First-principles data

* SnC3 (P-6m2): PBE+D3(BJ) calculated band gap 0.00 eV
* trigonal mercury zinc selenide HgZnSe$_{2}$ (P3m1, no. 156): DFT (LDA) K$_{0}$ 62 GPa
* InTe, sheet, on the lattice of InSe: DFT-PBEsol IP 4.81 eV
* tetragonal Sr$_{2}$BiAsO$_{6}$ (I4/m, no. 87), -4.5% biaxial strain in the (001) plane, other dimensions held: DFT-PBE strain energy per atom 58.03 meV/atom, mean in-plane stress σ$_{∥}$ (positive = tensile) -15.96 GPa
* NbTi2Si2Ge (P2/m), +3% biaxial strain in the (001) plane: rSCAN near-Fermi-level density of states (DOS, window half-width ≈ 0.2 eV) 0.465 states/eV per atom
* tetragonal potassium gold indium iodide K$_{2}$AuInI$_{6}$ (P4/mmm, no. 123): SevenNet-0 (machine-learned potential) cell volume per atom 42.1 A^3/atom
* gamma-P$_{3}$N$_{5}$: DFT-PBEsol distance from N to its farthest first-shell neighbor 1.747 Å
* zinc-blende BP (F-43m): DFT-r2SCAN cell volume per atom 11.7 A^3/atom [observed: volume 11.68 Å³/atom (diffraction)]
* TaNbMo2 (P2/m): revPBE cell volume per atom 17.1 A^3/atom
* monoclinic scandium yttrium nitride ScYN$_{2}$ (P2/m, no. 10): PET-OMAD-S (machine-learned potential) (remark: without LO-TO splitting) highest phonon wavenumber at q = 0 (without LO–TO splitting) 629 1/cm
* monoclinic Ga$_{5}$P$_{2}$As$_{2}$Sb (Cm, no. 8), +1% biaxial strain in the (001) plane: PET-OMAD-S+D3(BJ) (machine-learned potential) cell volume per atom 22.1 A^3/atom
* rhombohedral BaB$_{2}$ZrO$_{6}$ (R-3, no. 148), -2% biaxial strain in the (0001) plane: DFT-PBEsol cell volume per atom 12.9 A^3/atom [observed: unstrained BaB2ZrO6 (R3c): volume 13.07 Å³/atom (diffraction)]
* monoclinic cobalt gold nickel silicide CoAuNi$_{2}$Si$_{4}$ (Pm, no. 6), -2% biaxial strain in the (001) plane: PET-OMAD-S (machine-learned potential) strain energy per atom 8.550 meV/atom, mean in-plane stress σ$_{∥}$ (positive = tensile) -5.532 GPa
* tetragonal molybdenum silicide Mo$_{5}$Si$_{3}$ (I4/mcm, no. 140), on the lattice of Ta5Si3: DFT-PBE average nearest-neighbor distance ⟨d$_{NN}$⟩ 2.568 Å, average distance from the Mo site to the atoms in its nearest-neighbour shell 2.866 Å
* tetragonal ZnGeO$_{2}$ (P4mm, no. 99): rev-vdW-DF2 (remark: doubtful: the cell is unstable against strain in DFT) elastic stiffness coefficient c$_{11}$ 70.10 GPa, elastic stiffness coefficient c$_{12}$ 92.17 GPa, elastic stiffness coefficient c$_{13}$ 11.11 GPa, elastic stiffness coefficient c$_{33}$ 17.21 GPa, elastic stiffness coefficient c$_{44}$ -8.62 GPa
* rhombohedral CaCN$_{2}$ (R-3m, no. 166): PW91 hole effective mass m$_{h}$* harmonically averaged over directions 0.882 m₀